Calculated properties

1. ZrGe3O8 in C222: PBE directionally averaged hole effective mass (harmonic mean) 3.103 m_0
2. orthorhombic CrVO4 in Cmcm, +2.4% biaxial strain parallel to (010): PBEsol (remark: not the ground state) directionally averaged hole effective mass (harmonic mean) 1.823 m_0, maximum local spin moment 2.687 μ_B, energy relative to the unstrained structure 8.169 meV/atom, average in-plane normal stress (+ tensile, − compressive) 4.949 GPa [experiment: unstrained CrVO4 (Cmcm): ordered moment = 2.1 μB (powder, for Cr, 4.2 K, low-resolution neutron diffraction)]
3. Sn2PtS6 in P-3m1: PBE+D3(BJ) directionally averaged hole effective mass (harmonic mean) 1.512 m_0
4. TiGeO4 in F-43m, on the lattice of SiGeO4: PBEsol+U (remark: doubtful) directionally averaged hole effective mass (harmonic mean) 2.138 m_0
5. Sn2GeSiO8 in Pm, +3% (001) biaxial strain, out-of-plane dimension fixed: PBEsol directionally averaged hole effective mass (harmonic mean) 1.616 m_0, energy relative to the unstrained structure 26.59 meV/atom, average in-plane normal stress (+ tensile, − compressive) 13.37 GPa
6. ordered ZrS1.25Se0.75, 2D form, biaxially strained in plane by +3.2%: RPBE directionally averaged hole effective mass (harmonic mean) 0.214 m_0
7. InGa6AlN8 in Cm, +3% uniaxial strain along [100]: LAK directionally averaged hole effective mass (harmonic mean) 0.657 m_0
8. As2Se3 in C2/m, uniaxial strain ε = -2% along [001]: PBE+D3(BJ) (remark: doubtful: the k-points may have missed a band edge, or a crossing of bands) directionally averaged hole effective mass (harmonic mean) 0.225 m_0
9. ordered Mg0.25Zn0.75O in Amm2: WC directionally averaged hole effective mass (harmonic mean) 0.692 m_0
10. cubic Si3N4, at a pressure of 4 GPa: revPBE (remark: doubtful) directionally averaged hole effective mass (harmonic mean) 0.746 m_0
11. SnZnO2 in P4mm, at a pressure of 6 GPa: optB88-vdW+U (remark: doubtful) directionally averaged hole effective mass (harmonic mean) 0.494 m_0
12. ordered OsGe0.25Si0.75 in R3, +3% (11-20) biaxial strain, out-of-plane dimension fixed: PBEsol (remark: doubtful) directionally averaged hole effective mass (harmonic mean) 0.696 m_0
13. ordered Hf0.5Zr0.5O2 in Pc: rSCAN directionally averaged hole effective mass (harmonic mean) 1.944 m_0
14. CaHfTa2O8 in P2, uniaxial strain ε = -0.8% along [001]: optB88-vdW (remark: doubtful) directionally averaged hole effective mass (harmonic mean) 2.529 m_0
15. LaSbAl2O6 in R3: PBEsol directionally averaged hole effective mass (harmonic mean) 1.775 m_0
16. Sn2Pb2SSe3 in Pm: LDA directionally averaged hole effective mass (harmonic mean) 0.359 m_0